With SevenNet-l3i5 (machine-learned potential), we obtain for Ta2NbSe3 in R32 a cell volume per atom of 18.5 Å³ per atom. Calculations on the Rh<sub>Ca</sub> defect in calcium fluoride (CaF<sub>2</sub>) in Pnma (1-in-8 replacement) with r2SCAN (remark: doubtful) yield a calculated widest DOS gap near the Fermi level E<sub>F</sub> of 2.742 eV. In experiments on undoped CaF2 (Fm-3m), the band gap is 12.0 eV. Calculations on a (111) surface slab of manganese antimonide (Mn<sub>3</sub>Sb) (thickness ≈ 9 Å, Fe substituted for the outermost Mn) with PBEsol+SOC yield a calculated band gap of 0.00 eV. Calculations on Pb substituting for Al in TiAuAl in I4mm (1 in 9) with OFR2 (remark: doubtful: it includes the strain energy of another functional's geometry) yield a substitution energy E<sub>sub</sub> of 1.76 eV. With LDA, we obtain for the CoPS (010) surface in P2<sub>1</sub>/c (5.3 Å thin film) a surface formation energy of 1.81 J/m2. Calculations on the (11-20) surface of TaNbC in P3m1 (4.7 Å film) with LDA yield a work function Φ of 3.79 eV. With HSE03, we obtain for the (11-20) surface of Zr2TiVN4 in R3m (7.7 Å film) a mean density of states in a window of roughly ±0.2 eV centred on E<sub>F</sub> of 0.391 states/eV per atom. Calculations on the (010) face of scandium copper germanide (Sc<sub>2</sub>CuGe<sub>2</sub>) in C2/m (8.1 Å thin film) with vdW-DF3-opt1 yield a work function Φ of 4.14 eV. Calculations on a sheet of HfPt2S6 in R-3 (1 layer) with HSE06+D3 yield a calculated band gap of 2.47 eV. With r2SCAN, we obtain for magnesium cobalt fluoride (Mg<sub>3</sub>CoF<sub>8</sub>) in C2/m a Mg–neighbour distance averaged over the 6 closest atoms of 1.984 Å. Calculations on strontium bismuth sulfide (Sr<sub>3</sub>BiS<sub>4</sub>) in I4/mmm with PBEsol yield a mean density of states in a window of roughly ±0.2 eV centred on E<sub>F</sub> of 0.155 states/eV per atom. With SG4, we obtain for strontium platinum gallium silicide (SrPtGa<sub>2</sub>Si) in Fmm2 a mean density of states in a window of roughly ±0.4 eV centred on E<sub>F</sub> of 0.400 states/eV per atom. With AM05, we obtain for the Ag<sub>Zn</sub> defect (next to 4 Al and 8 Zn) in Zn<sub>3</sub>Al intermetallic in P4/mmm (1-in-24 replacement) (remark: doubtful: it includes the strain energy of another functional's geometry) a substitution energy E<sub>sub</sub> of -0.17 eV. Calculations on the (11-20) surface of Sc4Zn3Al in R-3m (7.0 Å film) with r2SCAN yield an average nearest-neighbor distance of 2.840 Å, a z<sub>max</sub> − z<sub>min</sub> of the slab's atomic positions of 5.059 Å and a minimum interatomic distance of 2.790 Å. Calculations on GaAl<sub>4</sub>P<sub>2</sub>As<sub>3</sub> in I-4m2 with GAM (remark: doubtful: it includes the strain energy of another functional's geometry) yield a heat of formation of 0.03 eV per atom. With r2SCAN, we obtain for the Ag<sub>Cu</sub> defect (8-fold site) in YCu<sub>3</sub>Ga<sub>2</sub> intermetallic in Cmmm (1-in-18 replacement) a cell length a of 5.186 Å, a unit cell dimension b of 8.820 Å, a c-axis length of 4.106 Å, a mean dopant-site bond length (CN = 8) of 2.615 Å and a per-atom volume change ΔV/V<sub>0</sub> of 1.276 %. With HSE06, we obtain for the Zn<sub>4</sub>S<sub>3</sub>Te (11-20) surface in R3m (5.9 Å thin film) a calculated band gap of 2.98 eV. With PBEsol, we obtain for the Si<sub>Ga</sub> defect (site 1 of 3) in gallium aluminum antimonide (Ga<sub>5</sub>Al<sub>2</sub>Sb<sub>7</sub>) in P1 (1-in-10 replacement) (remark: doubtful) a substitution energy E<sub>sub</sub> of 1.19 eV. Calculations on the (100) face of MnAu<sub>6</sub>Ag<sub>2</sub> intermetallic in C2/m (8.6 Å thin film) with PBEsol yield a mean density of states in a window of roughly ±0.2 eV centred on E<sub>F</sub> of 0.350 states/eV per atom and a maximum site-projected spin moment of 4.136 μB. With r2SCAN+rVV10, we obtain for TaMo<sub>4</sub> intermetallic in I4/mmm a mean density of states in a window of roughly ±0.4 eV centred on E<sub>F</sub> of 0.443 states/eV per atom. With HSE06, we obtain for the B<sub>C</sub> defect (site 4 of 7) in hafnium tantalum niobium carbide (Hf<sub>3</sub>Ta<sub>3</sub>NbC<sub>7</sub>) in P1 (1-in-14 replacement) a mean density of states in a window of roughly ±0.4 eV centred on E<sub>F</sub> of 0.210 states/eV per atom. With HSE06, we obtain for the Rb<sub>2</sub>VCl<sub>3</sub>F (100) surface in Immm (4.2 Å thin film) (remark: not the ground state) an ionisation energy of 4.51 eV. Calculations on the neutral V<sub>Sb</sub> defect in scandium bismuth antimonide (Sc<sub>4</sub>BiSb<sub>2</sub>) in I-42d (28 atoms/cell) with HSE06 yield a mean density of states in a window of roughly ±0.4 eV centred on E<sub>F</sub> of 0.914 states/eV per atom. Calculations on the neutral V<sub>Sr</sub> defect (12-fold site) in Sr<sub>6</sub>ZnIn intermetallic in C2/m (32 atoms/cell) with r2SCAN (remark: doubtful: the average over energy may be far from the value at the Fermi level itself, and can even change the other way) yield a mean density of states in a window of roughly ±0.4 eV centred on E<sub>F</sub> of 0.901 states/eV per atom. Calculations on the Os<sub>Ir</sub> defect in skutterudite IrAs<sub>3</sub> (1-in-8 replacement) with HSE06 (remark: doubtful: it includes the strain energy of another functional's geometry) yield a substitution energy E<sub>sub</sub> of 1.68 eV. Calculations on the (010) face of silver chromium gallium fluoride (Ag<sub>2</sub>CrGaF<sub>8</sub>) in Cmmm (11.4 Å thin film) with HISS yield a magnetic moment of 0.25 μ_B/atom. Calculations on the (100) face of Ir<sub>5</sub>Pt intermetallic in Cmmm (5.8 Å thin film) with PBEsol yield a work function Φ of 5.57 eV. With r2SCAN+D3(BJ), we obtain for the neutral Cu<sub>i</sub> defect in Cd<sub>2</sub>STe in R3m (48 atoms/cell) a calculated widest DOS gap near the Fermi level E<sub>F</sub> of 0.424 eV and a calculated occupied-unoccupied gap of 0.000 eV. Calculations on the (110) face of Ta<sub>8</sub>Ru intermetallic in I4/mmm (13.8 Å thin film) with HISS yield a calculated band gap of 0.00 eV. With MS0, we obtain for the (100) face of niobium selenide (Nb<sub>2</sub>Se) in C2/m (6.9 Å thin film) (remark: doubtful) a mean density of states in a window of roughly ±0.2 eV centred on E<sub>F</sub> of 0.623 states/eV per atom. With HSEsol, we obtain for the (11-20) surface of LaHfSbO6 in P312 (5.4 Å film) an ionisation energy of 7.76 eV. Calculations on the Cr<sub>Re</sub> defect in cesium rhenium oxide (Cs<sub>3</sub>ReO<sub>4</sub>) in Imm2 (1-in-4 replacement) with HSE06 yield a cell length a of 6.566 Å, a unit cell dimension b of 9.452 Å, a c-axis length of 6.529 Å, a mean dopant-site bond length (CN = 4) of 1.695 Å and a per-atom volume change ΔV/V<sub>0</sub> of -0.677 %.